According to HISS, MoCuZn2 (P4/mmm) has a volume of 13.6 Å^3/atom. At the DFT (PBEsol) level, BaO₂ (Immm) (remark: without LO-TO splitting) shows an ω_max(Γ) of 880 cm⁻¹. Experimentally, BaO2 (I4/mmm) has a highest zone-centre phonon of 843 cm⁻¹ (powder, Raman). At the WC level, Hg₂MgMnTe₄ (P4̄m2) (remark: not the ground state) shows a magnetization M of 0.62 μB/atom. At the DFT (r2SCAN) level, InMgPt₂ (I4/mmm) (ε_biax = +3% in the (001) plane, all other strains zero) shows a minimum optical phonon frequency ω_min at the Γ point (imaginary modes negative) of 61.98 cm⁻¹. According to DFT (PBEsol), Bi2O2Se (I4/mmm) (-1.5% biaxial strain in the (110) plane) has a length of lattice vector a of 3.863 angstrom, a c-axis lattice parameter of 11.97 angstrom, a crystal density of 9.841 g/cm³, a mean nearest-neighbour (NN) spacing of 2.486 angstrom, a minimum distance from O to its nearest neighbors of 2.307 angstrom and a distance from oxygen to the furthest atom in its first coordination sphere of 2.307 angstrom. Experiment gives unstrained Bi2O2Se (body-centred tetragonal layered, I4/mmm) a = 3.89 Å (X-ray diffraction). According to DFT (LDA), Au₂InSn₃ (P4̄m2) has a density of states within about 0.2 eV of the Fermi energy of 0.354 states/eV per atom. At the r²SCAN+D3(BJ) level, S₄VW (Amm2) (with the lattice vectors of NbWS₄) shows a calculated Eg of 0.00 eV. According to hybrid DFT (HSE06), GaLaPd₂ (R3̄m) has a density of states within about 0.2 eV of the Fermi energy of 0.507 states/eV per atom, a mean carrier speed at the Fermi energy of 6.733 10⁵ m/s, a Voigt–Reuss–Hill shear modulus of 30.28 GPa, a modulus of elasticity (Hill average) of 81.51 GPa, a C11 of 149.1 GPa and a C12 of 75.28 GPa.